A magnesium dopant on a platinum site (next to 3 Pt and 3 Te) in Pt2Te3 [C2/m] (substitution level 1/12) was studied in vdW-DF-cx, where its electronic density of states near the Fermi level (within about 0.4 eV) equals 0.376 states/eV per atom.
Within r2SCAN+D4, bismuth trisulfide [R-3c] is found to have a V/N of 27.4 Å³ per atom. As measured, Bi2S3 (Pnma) has a volume of 25.11 Å³/atom (diffraction).
Neutral nitrogen on the carbon site in Ti5Al2CN2 [R-3m] (40-atom supercell) was studied in optPBE-vdW, where its electronic density of states near the Fermi level (within about 0.4 eV) equals 0.458 states/eV per atom.
Within hybrid DFT (HSE06), Zr2Ir3In2 [R-3m] is found to have a c33 of 260.0 GPa, a c44 of 50.47 GPa and a Poisson's ratio νH in the Hill approximation of 0.334.
A silicon dopant on an aluminum site (9-fold site) in RuAl3 [P42/mnm] (substitution level 1/24) was studied in DFT-PBEsol, where its substitution energy equals 0.20 eV.
An yttrium dopant on a barium site (10-fold site) in Ba3AlO5 [I4/mcm] (substitution level 1/24) was studied in DFT-PBEsol, where its electronic density of states near the Fermi level (within about 0.4 eV) equals 0.785 states/eV per atom.
Ba2PdSn3 [Fmmm] was studied in DFT (r2SCAN), where its electronic density of states near the Fermi level (within about 0.4 eV) equals 0.523 states/eV per atom.
SnGe2Si4C3 [Cm] was studied in PET-MAD-S 1.6 (machine-learned potential) (remark: doubtful: the cell and its end members may not have kept one structure), where its Sn3Si4C3–Ge3Si4C3 mixing energy (Cm endmembers as reference) equals 19.88 meV/atom.
A cadmium dopant on a palladium site in Hf2PdCu2 [P4/mbm] (substitution level 1/6) was studied in HSE12s, where its electronic density of states near the Fermi level (within about 0.4 eV) equals 0.663 states/eV per atom.
Within hybrid DFT (HSE06), a cadmium dopant on an indium site in Cu2InAlSe4 [I-42m] (substitution level 1/4) is found to have a computed widest band gap in the vicinity of the Fermi level of 1.228 eV and a computed HOMO-LUMO energy gap ΔEHL of 0.000 eV.
Within DFT (r2SCAN), MnFe6Ga [P-6m2] is found to have a lattice parameter a of 5.263 Å and a lattice parameter c of 4.250 Å.
The (110) surface of PdAuIn2 [P4/mmm] (7.0 Å film) was studied in r2SCAN+SOC, where its workfunction equals 4.52 eV.